Calculated properties

According to r²SCAN+D3(BJ), orthorhombic arsenic dioxide [Pmna] (under 6 GPa) has a cell volume per atom of 12.0 A^3/atom. When AsO2 (Pnma) at ambient pressure is measured, the volume is 13.63 Å³/atom (diffraction).